First-principles data

| crystal | space group | system | lab value | theory | remark | result |
|---|---|---|---|---|---|---|
| rhombohedral As5In6P | R3, #146 | - | - | r²SCAN | doubtful: the gap is so narrow that the bands may be inverted | hole effective mass (harmonic mean over directions) 0.065 m_e |
| MgVO3 | Cmcm | -3% biaxial strain in the (010) plane, other dimensions held | - | HSE06 | - | calculated band gap 3.95 eV |
| K5H4F | R-3m | - | - | vdW-DF | - | calculated band gap 3.63 eV |
| tetragonal Ga2Se2Te | I41md, #109 | - | volume = 28.26 Å³/atom (diffraction) | PBEsol | - | atomic volume 28.3 A^3/atom |
| orthorhombic Ge3TaTiV | Imm2, #44 | at 5 GPa | - | r²SCAN | - | atomic volume 16.4 A^3/atom |
| Ba2TaGeO6 | P4/mmm | - | - | MACE-MPA-0 (machine-learned potential) | - | atomic volume 14.4 A^3/atom |
| monoclinic CoPd2 | C2/m, #12 | spins ferromagnetic | - | r2SCAN-L | - | magnetic moment 0.87 μB/atom |
| rhombohedral Cr2Se3 | R-3 | - | - | optB86b-vdW | - | magnetic moment 1.20 μB/atom |
| COS | R3m | +2% biaxial strain in the (10-10) plane | - | rev-vdW-DF2 | - | atomic volume 21.7 A^3/atom |
| BeCu3S4 | P-43m | - | - | SevenNet-0 (machine-learned potential) | - | polycrystalline longitudinal sound velocity 5.584 km s⁻¹; v_t (polycrystal) 2.263 km s⁻¹; Debye temperature from elastic constants 296.9 K |
| Ni3AgSn2Sb | Cm | -3% biaxial strain in the (100) plane | - | PBEsol | - | electronic DOS in a window of about ±0.2 eV centered on the Fermi energy 0.477 states/eV per atom; E_strained − E_unstrained 15.58 meV/atom; average in-plane stress (σ_xx + σ_yy)/2 (tensile > 0) -4.708 GPa |
| triclinic ordered Ga0.375Al0.625N | P1, #1 | P1 order with 50% unlike pairs | - | SevenNet-0+D3(BJ) (machine-learned potential) | - | total energy minus that of the Pm configuration in which 50% of pairs are unlike -4.356 meV/atom |
| HfTi4S10 | P-3m1 | +3% biaxial strain in the (0001) plane, other dimensions held | - | SCAN | - | calculated lowest direct band-gap energy E_dir 0.497 eV |
| tetragonal Pb2SnTe4Zn | P4/mmm, #123 | at 1.5 GPa | - | r²SCAN | - | volume strain ε_V -3.285 % |
| rhombohedral CoHf2V3 | R-3m, #166 | - | - | SCAN | - | calculated band gap 0.00 eV |
| C4OS5 | Pc | at 2 GPa | C4OS5 (Pc) at ambient pressure: volume = 18.66 Å³/atom (294 K, diffraction) | r2SCAN+D3(BJ) | - | atomic volume 16.1 A^3/atom |
| tetragonal N2NbO4Sr2Ta | P4cc, #103 | - | - | PBEsol | - | atomic volume 13.0 A^3/atom |
| hexagonal HgLuPb | P63/mmc, #194 | - | - | PBEsol | - | compression modulus 64 GPa |
| rhombohedral AlIn2N5Sc2 | R3m, #160 | at 20 GPa | - | PET-OMat-S (machine-learned potential) | - | atomic volume 10.5 A^3/atom |
| monoclinic ordered AlSe0.25S0.75 | Cm, #8 | - | - | PET-MAD-S 1.6+D3(BJ) (machine-learned potential) | - | compression modulus 35 GPa |
| Cu2Ag7 | P-31m | at 3 GPa | - | rMS-RPBEl | - | electronic DOS in a window of about ±0.2 eV centered on the Fermi energy 0.237 states/eV per atom |
| tetragonal CaCuTe2 | P4/mmm, #123 | - | - | PBEsol | without LO-TO splitting | highest optical phonon frequency at Γ 248 cm^-1 |
| Ca3GeO5 | P-43m | - | - | vdW-DF2 | - | hole effective mass (harmonic mean over directions) 2.226 m_e |
| trigonal InNi2PdSb | P3m1, #156 | +2% biaxial strain in the (0001) plane | - | HISS+SOC | - | calculated band gap 0.00 eV |
| tetragonal HgPbSTe | I-4m2, #119 | - | - | r2SCAN+rVV10 | doubtful: it includes the strain energy of another functional's geometry | formation energy from the elements -0.27 eV atom⁻¹ |
| cabriite (CuPd2Sn) | - | at 4 GPa | - | PET-OMat-S (machine-learned potential) | - | enthalpy relative to the P4/mmm phase 21.42 meV/atom |
| TlPbI2Br | Pmmm | - | - | r²SCAN | - | average electron effective mass 0.61 m_e |
| fcc tantalum | - | - | Ta (phase not stated): band gap = 0 eV (a metal, no gap) | TPSS | - | calculated band gap 0.00 eV |
| LiLuRhSb | F-43m | - | - | BLYP | - | compression modulus 88 GPa |
| Al7P3As3Sb | Imm2 | - | - | r²SCAN | - | atomic volume 22.7 A^3/atom |
| LaCo2B2 | I4/mmm | +1.5% uniaxial strain along [001] | - | PBEsol | - | electronic DOS in a window of about ±0.2 eV centered on the Fermi energy 0.449 states/eV per atom; E_strained − E_unstrained 1.446 meV/atom; uniaxial stress (+ tensile, − compressive) 2.355 GPa |
| Li2SnP2 | P-3m1 | - | - | LAK | - | calculated lowest direct band-gap energy E_dir 1.204 eV |